Crystal	Symmetry	Theory	Volume [Å³/atom]	expt.
monoclinic BaCaMoF7	P2_1/c	r²SCAN+U	15.1	-
Ba2GeN	Pnma	r²SCAN+rVV10	27.5	-
trigonal Cs3Sn2GeBr9	P-3m1	r²SCAN+rVV10	36.5	-
hexagonal BaPd2In	P6_3/mmc	DFT (r2SCAN)	26.1	-
tetragonal Co4Pt	I4/m	DFT (r2SCAN)	11.9	-
monoclinic La2CrO6	C2/c	DFT (r2SCAN)	14.2	volume = 14.26 Å³/atom (diffraction)
rhombohedral Y4Pd2Zn	R-3m	DFT (r2SCAN)	24.3	-
monoclinic Ni3Pt4Al2	C2/m	DFT (r2SCAN)	13.3	-
tetragonal Y3AgGa2	P4/mmm	DFT (r2SCAN)	23.1	-
tetragonal Sr8SbAs5	I-4	r²SCAN+rVV10	30.7	-
Na5GaSn2	P21/m	DFT (r2SCAN)	30.4	-
monoclinic K3Y2BiS6	C2/m	r²SCAN+rVV10	25.9	-